Simulation summary

At the B3LYP level, rhombohedral tetracesium lead hexabromide shows an enthalpy of formation of -1.79 eV/atom.

At the HSE level, ferroelectric LiNbO3 in R3c (on the r2SCAN structure) (remark: on the structure from r²SCAN) shows an electronic contribution to the dielectric constant of 4.57. Experimentally, LiNbO3 (R3c) has an electronic permittivity of 4.5 (single crystal, at 1060 nm, square of refractive index at 1.06 um).

At the MS2 level, CsTa₃O₆(SeO₃)₂ in P3̄m1 shows a cell volume per atom of 15.9 Å3/atom. Measurements on CsTa3O6(SeO3)2 (P-3m1) find a volume of 15.47 Å³/atom (293 K, diffraction).

At the SCAN level, pyrochlore ytterbium dititanate shows an elastic modulus C33 of 376 GPa, an elastic modulus C44 of 105 GPa and an elastic modulus C66 of 105 GPa.

According to revTPSS, copper diphosphide (CuP₂) in P2₁/c has a theoretical band-gap energy of 0.69 eV. When it is measured, the band gap is 1.51 eV (optical absorption edge at room temperature).

According to r2SCAN+D4, CdSc₂S₄ in Fd3̄m has a cell volume per atom of 22.1 Å3/atom.

According to optB88-vdW, cyanospinel potassium cadmium cyanide has an effective isotropic shear modulus μ of 2.15 GPa, an isotropic Young's modulus of 6.22 GPa, a polycrystalline Poisson's ratio ν of 0.444, an elastic modulus C11 of 22.4 GPa, an elastic modulus C12 of 16.4 GPa and an elastic modulus C13 of 16.4 GPa.

According to HSEsol, KAg₂SbS₄ in I4̄2m has a theoretical band-gap energy of 1.50 eV.